crystal & symmetry & case & theory & remark & result & measured \\
\hline
AlTaO4 & C2/m & (110) surface, 7.2 Å film & LAK & - & ionization potential (IP) 7.6 eV & - \\
1T-SnS2 & - & freestanding sheet, 2 layers & HSE06@PBE & - & calculated E_g 2.3 eV & SnS2 (P-3m1): band gap 2.27 eV (monolayer) \\
Fe2Ni2AsP (11-20) & R-3m, rhombohedral & 5.6 Å film & PET-OMat-S (machine-learned potential) & - & surface formation energy 1.4 J m⁻² & - \\
Hf2W3Ti3Si8 & Pmm2, orthorhombic & - & WC & doubtful: it includes the strain energy of another functional's geometry & formation energy from the elements -0.4 eV atom⁻¹ & - \\
YScF6 & Fm-3m & Ti substituting for Y, 1 in 4 & PBEsol & - & total magnetic moment per cell 1.001 Bohr magnetons; largest single-site spin moment (m_max) 0.856 Bohr magnetons & - \\
β-MoSi2 & P6222, hexagonal & - & PBEsol & - & formation energy from the elements -0.6 eV atom⁻¹ & MoSi2 (I4/mmm): formation enthalpy -132 kJ/mol (298 K, Knudsen effusion) \\
Ga5AlP6 & P1, triclinic & - & GFN1-xTB (tight binding) & - & V/N 22 A^3/atom & - \\
HfSSe & P3m1, trigonal & freestanding sheet, 2 layers & PBE+D3(BJ) & - & calculated direct gap E_g,dir 1.563 eV & - \\
B1 TaC (001) & - & 9.0 Å film & PBE & - & surface formation energy 1.6 J m⁻² & TaC (phase not stated): mean surface energy 1.29 J/m² (1373 K) \\
Sb4SeTe5 & P2/m, monoclinic & freestanding sheet, 2 layers & HSEsol & - & calculated E_g 0.7 eV & - \\
NbW4 (010) & Fmmm, orthorhombic & 4.5 Å film & PBEsol & - & density of states within about 0.2 eV of the Fermi energy 1.110 states/eV per atom & - \\
Al3PAs2 & Cc, monoclinic & - & PBEsol & - & a-axis lattice constant 6.869 Å; unit-cell edge length b 11.90 Å; unit-cell parameter c 6.868 Å & - \\
ScInN2 & P2/m & - & PBEsol & - & a-axis lattice constant 5.550 Å; unit-cell edge length b 3.239 Å; unit-cell parameter c 7.929 Å & - \\
hcp Cd & - & - & LDA & - & density of states within about 0.2 eV of the Fermi energy 0.229 states/eV per atom & - \\
Ga4TeSe2S & P2/m & sheet, 1 layer & PBE+D3(BJ) & - & avg. NN distance r_NN 2.462 Å; thickness between the outermost atoms 5.048 Å; a-axis lattice constant 3.819 Å; unit-cell edge length b 6.582 Å & - \\
tetragonal BiOCl & P4/nmm, tetragonal & - & revTPSS & - & calculated direct gap E_g,dir 2.935 eV & smallest direct gap 3.5 eV (298 K, optical absorption) \\